DFT results

With MVS, we obtain for Eu4O4SeS (#12) a total magnetic moment per atom of 2.40 μB per atom.

With PBEsol+SOC, we obtain for vanadium titanium molybdenum sulfide (V2TiMoS8) (#25) a total magnetic moment per atom of 0.10 μB per atom.

Calculations on Mn2Bi (P4/nmm) with MS-B86bl (remark: not the ground state) yield a total magnetic moment per atom of 2.55 μB per atom.

With r2SCAN+rVV10, we obtain for CrTiSi3C5 (P3m1) (-1% biaxial strain in the (0001) plane) a total magnetic moment per atom of 0.20 μB per atom.

Calculations on Sm2ZnAl intermetallic (#123) with LDA yield a total magnetic moment per atom of 2.98 μB per atom.

Calculations on cesium sodium cerium chloride (CsNa2CeCl6) (#146) with PBE0 yield a total magnetic moment per atom of 0.10 μB per atom.

With mBEEF, we obtain for rubidium vanadium chloride (RbVCl3) (#194) (lattice parameters set to CsVCl3 values) a total magnetic moment per atom of 0.60 μB per atom.

Experiment gives unstrained CoPt (P4/mmm) a net moment of 1.2 μB/atom. With r²SCAN, we obtain for L10 CoPt (+1% [001] uniaxial strain) a total magnetic moment per atom of 1.21 μB per atom.

With PBEsol, we obtain for lanthanum cobalt nickel phosphide (LaCoNiP2) (#119) (biaxial ε_∥ = +2%, (001) plane) a total magnetic moment per atom of 0.16 μB per atom.

Calculations on VSTe (#166) with HISS (remark: doubtful) yield a total magnetic moment per atom of 0.48 μB per atom.

Calculations on FeC2N2S2 (#12) with r2SCAN+rVV10+SOC (remark: not the ground state) yield a total magnetic moment per atom of 0.57 μB per atom.

Calculations on WMn2Pt (P4/mmm) with optB88-vdW yield a total magnetic moment per atom of 0.48 μB per atom.

Calculations on nickel silver germanide (Ni4Ag4Ge) (#139) with PBEsol+SOC yield a total magnetic moment per atom of 0.08 μB per atom.

Calculations on Nb3Mn2Fe intermetallic (#123) with optB88-vdW+SOC yield a total magnetic moment per atom of 0.11 μB per atom.

With MS-PBEl, we obtain for ordered GdAs0.2Sb0.8 (#139) a total magnetic moment per atom of 3.50 μB per atom.

With PBEsol+SOC, we obtain for sodium molybdenum gallium fluoride (NaMoGa2F6) (#225) a total magnetic moment per atom of 0.30 μB per atom.